First-principles data

## Cu$_3$BaO$_4$ (Cmmm, orthorhombic), uniaxially strained by +3% along [001]
BEEF-vdW results
magnetic moment: 0.09 Bohr magnetons per atom

## Ga3AlSb3As (Cm)
AM05 results
remark: doubtful: it includes the strain energy of another functional's geometry
formation energy per atom: -0.16 eV/atom

## SnZn$_3$S$_4$ (P4/mmm, tetragonal)
r2SCAN results
computed VBM–CBM gap: 0.00 eV

## Ru$_6$WNbSi$_4$ (I4/mmm, tetragonal), uniaxially strained by +1% along [001]
HISS results
V/N: 13.0 Å^3/atom

## ordered Zn$_{0.5}$Cd$_{0.5}$HOCl (P3m1, trigonal)
BEEF-vdW results
hole eff. mass (directional harmonic avg.): 1.522 m_e

## BeAg2GeO4 (I-4)
r2SCAN results
hole eff. mass (directional harmonic avg.): 2.801 m_e

## TiAgKF$_6$ (P312, trigonal)
r2SCAN+D3(BJ)-ATM results
remark: without LO-TO splitting
highest phonon wavenumber at q = 0 (without LO–TO splitting): 593 cm-1

## α-SrSiO$_3$, (100) plane strained biaxially by -0.8%
r2SCAN results
V/N: 14.8 Å^3/atom
measured: unstrained SrSiO3 (C2/c): volume = 14.92 Å³/atom (293 K, diffraction)

## A15 AuV$_3$
WC results
density of electronic states g(E) within roughly 0.2 eV on either side of the Fermi level: 1.757 states/eV per atom

## HgNO$_2$ (P2$_1$/c, monoclinic)
DD-RSH-CAM+SOC results
computed minimum direct energy gap: 4.661 eV

## Pt$_6$VTa (Cmmm, orthorhombic), under biaxial strain of +2.4% in the (001) plane, other dimensions fixed
PBEsol results
magnetic moment: 0.09 Bohr magnetons per atom

## Hf2Ti3NbN6 (P-6m2)
PET-OMAD-S (machine-learned potential) results
remark: without LO-TO splitting
highest phonon wavenumber at q = 0 (without LO–TO splitting): 693 cm-1